DFT results

## matlockite-type strontium chloride fluoride
derived from diffusion Monte Carlo on cohesion (with LDA's fixed nodes) and from the RPA on formation and cohesion (on r²SCAN's orbitals) results
shortfall of the RPA's cohesive energy: 0.23 eV per atom

## Cr2Rh2C (R-3m)
r2SCAN results
formation energy: 0.0 eV/atom

## orthorhombic MgNiSnO₄ (Imma)
r2SCAN results
bulk modulus: 159 GPa

## monoclinic silver orthothiophosphate (Ag₃PS₄) (Cm), without spin polarization
HSE06 results
calculated least direct gap: 2.45 eV
density: 4.56 g/cm³
observed: Ag3PS4 (Pmn21): optical gap = 2.43 eV (at room temperature, by diffuse reflectance)

## rhombohedral Li₆CuGa₂ (R-3m)
r2SCAN results
volume: 14 Å³/atom

## FeCoB2 (Pmc21), (112) surface
r2SCAN results
surface energy: 2.5 J/m2

## Sc2SnSb (R-3m)
optB86b-vdW results
volume: 25 Å³/atom

## rhombohedral Ba₂PBr (R-3m)
r²SCAN+rVV10 results
net magnetic moment: 0.0 μB/atom

## sulvanite-type copper tantalum telluride
r²SCAN+rVV10 results
volume: 26 Å³/atom

## tetragonal Mn₄Co₃ (I4/mmm)
r2SCAN results
largest atomic moment: 3.28 μB
magnetisation: 0.00 T
size of the spin polarisation at Fermi level: 0.00 %
lead of parallel spins over the best other order: -80 meV per magnetic atom

## rhombohedral Sr₃Ni₃Ga₄ (R3m)
r²SCAN+DMFT at 600 K with a fixed double counting, paramagnetic results
paramagnet's gap by DMFT: 0.0 eV
mass enhancement by DMFT: 1.12

## V (Im-3m)
the RPA on the volume (on r²SCAN's orbitals) results
volume by the RPA: 13.77 Å³ per atom
observed: volume = 13.82 Å³/atom (diffraction)